| Crystal | Space group | System | Functional | Remark | Result | experiment |
|---|---|---|---|---|---|---|
| CN5Ti6 | P2/m | Cr at the Ti position (CrTi) (site 2 of 4), 1 out of 12 | PBE | - | ΔE_sub 2.8 eV | - |
| α-titanium | P6_3/mmc | (0001) surface plane, thickness t = 9.2 Å | PBEsol | - | E_vac − E_F 4.6 eV | work function 4.45 eV ((0001) face) |
| Nb2C (niobium hemicarbide) | P-3m1 | (10-10) surface plane, thickness t = 13.6 Å | PBEsol | doubtful: it includes the strain energy of another functional's geometry | surface energy σ 3.3 J m⁻² | - |
| BiSbTe3 | P2/m | - | PET-OMat-S+D3(BJ) (machine-learned potential) | - | lowest optical phonon frequency at Γ (imaginary shown as negative) 37.30 cm-1 | - |